First-principles data

manganese bismuth selenide (MnBi2Se4), freestanding sheet / DFT-PBE / electron affinity (EA): 4.45 eV
Si3C2 [Imm2, no. 44] / DFT-PBE / longest Si–X distance (X = first-shell neighbor): 2.973 Å
MgS2 [C2/m] / MACE-MPA-0 (machine-learned potential) / bulk modulus B_0: 64 GPa
Li8GeO6 [R-3], +0.8% biaxial strain in the (0001) plane / rigid-ion Morse (force field) / mean atomic volume: 8.4 Å3/atom; vs measured: unstrained Li8GeO6 (P63cm): volume 9.37 Å³/atom (diffraction)
intermetallic RuCuHg2 [P4/mmm, no. 123] / DFT-PBE / mean atomic volume: 16.9 Å3/atom
Zn3GeO4 [R3m, no. 160] / DFT (LDA) / effective mass of electrons: 0.16 mₑ
WTaCN [Pm, no. 6], under biaxial strain of +4.5% in the (001) plane / DFT-PBEsol / density of states N(E) averaged over approximately E_F ± 0.4 eV: 0.361 states/eV per atom / E_strained − E_unstrained: 91.88 meV atom⁻¹ / mean biaxial stress (tension positive): 28.17 GPa
lead titanium tin oxide (PbTi2SnO6) [P4mm, no. 99] / DFT-r2SCAN (remark: doubtful) / effective mass of electrons: 1.04 mₑ
BiAlPAs [P3m1, no. 156] / DFT-r2SCAN / density of states N(E) averaged over approximately E_F ± 0.4 eV: 0.288 states/eV per atom
magnesium lead selenide (MgPbSe2) [R3m, no. 160] / PET-MAD-S 1.6 (machine-learned potential) / min. optical phonon freq. at Γ (imag. as negative): 19.99 cm-1
GaAlIn2N4 [Pmm2] / PBE+D3(BJ) / calculated E_gap: 0.35 eV
Si3C [P-4m2, no. 115], under biaxial strain of +2.4% in the (001) plane / DFT-r2SCAN (remark: without LO-TO splitting) / maximum zone-center phonon frequency (no LO-TO splitting): 604 cm-1
cubic hafnia / SevenNet-l3i5+D3(BJ) (machine-learned potential) / θ_D^el: 485.1 K; vs measured: HfO2 (P21/c): Debye temperature 484 K (polycrystal, from elastic constants, from sonic-resonance elastic moduli)
NaSr2LaTi4O12 [P-42m, no. 111], under biaxial strain of +0.8% in the (001) plane / PET-OMat-S (machine-learned potential) / E_strained − E_unstrained: 1.392 meV atom⁻¹ / mean biaxial stress (tension positive): 2.294 GPa
BaSnO3 [I4/m], on the lattice of BaTiO3 / DFT-r2SCAN / hole effective mass m_h* harmonically averaged over directions: 2.987 mₑ
CuPt-ordered InGaSb2 / WC / min. optical phonon freq. at Γ (imag. as negative): 34.33 cm-1
fcc copper / DFT-PBE / mean atomic volume: 11.9 Å3/atom; vs measured: volume 11.58 Å³/atom (diffraction)
BaSrZr2O6 [Amm2], +2% biaxial strain in the (001) plane, other dimensions held / DFT-PBEsol / avg. NN distance r_NN: 2.230 Å / d_min(O–first shell): 2.078 Å / longest O–X distance (X = first-shell neighbor): 2.149 Å
SnGeSi4N8 [Pm], -1% biaxial strain in the (001) plane / PET-OMat-S (machine-learned potential) / mean atomic volume: 11.7 Å3/atom
HfZrTaNb2N5 [Imm2, no. 44] / DFT-r2SCAN / longest N–X distance (X = first-shell neighbor): 2.319 Å
In2GaAs2Sb [P-3m1, no. 164], under biaxial strain of -0.8% in the (0001) plane / DFT-PBE / lattice strain perpendicular to the (0001) planes: 0.968 %
rubidium tungsten oxide (RbWO3) [Pm-3m, no. 221] / DFT-PBEsol / mean atomic volume: 12.5 Å3/atom
B4P2AsSb [Pmm2] / DFT-PBEsol / hole effective mass m_h* harmonically averaged over directions: 0.264 mₑ / Hill-averaged shear modulus G_H: 126.2 GPa / E_Hill: 292.4 GPa / Hill-averaged Poisson ratio: 0.158 / hardness (Vickers, empirical estimate): 19.06 GPa
sinoite (disilicon dinitride oxide), -2% uniaxial strain parallel to [100] / DFT (LDA) / calculated E_gap: 5.10 eV